Computed values

Compound  Space group  Case  Theory  Result  lab value
ilmenite CdSnO3  R-3  +3% uniaxial strain along [0001], other dimensions held  PET-OMat-S (machine-learned potential)  energy relative to the unstrained cell 5.927 meV/atom; uniaxial stress, positive in tension 4.590 GPa  -
cubic germanium monotelluride  -  -  PBE+SOC  volume 27.6 Å³/atom  volume 26.81 Å³/atom (diffraction)
MoW2Si6  C2/m, monoclinic  (010) in-plane biaxial strain of +1%  MACE-MPA-0 (machine-learned potential)  volume 13.7 Å³/atom  -
gallium(III) phosphide  R-3m, rhombohedral  -  PBEsol  hole mass (harmonic mean over directions) 0.210 m_e  GaP (F-43m): hole mass 0.67 m_e (300 K)